Computed values

Formula; Symmetry; Case; Theory; Remark; Result; measured
Ba2HfSe4; P21/m; -; GGA-PBEsol; -; V/N 32 Å³/atom; -
Nb3V2CN4; P3m1; neutral Nb vacancy (site 3 of 3), 40-atom cell, from the pure elements; HSE06; doubtful: it includes the strain energy of another functional's geometry; formation energy E_f 4.1 eV; -
LaScSe2; -; (11-20) film, about 12 Å thick (on the ordered crystal's own axes), with Sm for the outermost La; GGA-PBEsol; -; "average nearest-neighbour interatomic distance 2.729 Å; thickness between the outermost atoms 10.15 Å; minimum distance d_min from a substitution site to any atom in the rest of the slab 2.884 Å"; -
pyrite-type platinum dinitride; -; molybdenum incorporated on the platinum sublattice (Mo_Pt), 1 out of 16; LDA; doubtful: the moment doesn't fit the electron count, so bands are partly filled on this k-mesh; "net spin magnetisation per cell 2.264 μB; maximum spin magnetic moment on a single atom 1.816 μB"; -
wurtzite gallium monoarsenide; -; bismuth incorporated on the arsenic sublattice (Bi_As), 1 out of 24; HSE12; -; "calculated largest gap near EF 1.569 eV; calculated electronic gap between occupied and empty levels 1.569 eV"; undoped GaAs (phase not stated): band gap 1.43 eV (E0 gap)
Mn1 Ta2 W1; -; (100) thin film, ~9 Å thick ({110} of the parent cubic lattice), outermost Mn replaced by Cu; r²SCAN; -; average DOS within approximately ±0.2 eV of the Fermi level 0.718 states/eV per atom; -
Ag2HgI4; P-42m; -; HSE06; -; "calculated largest gap near EF 2.181 eV; calculated electronic gap between occupied and empty levels 2.181 eV"; Ag2HgI4 (I-4): band gap 2.45 eV (nanostructure, diffuse reflectance)
CsCdAs; -; (100) film, about 9 Å thick (on the ordered crystal's own axes); r²SCAN; -; E_vac − E_VBM 2.9 eV; -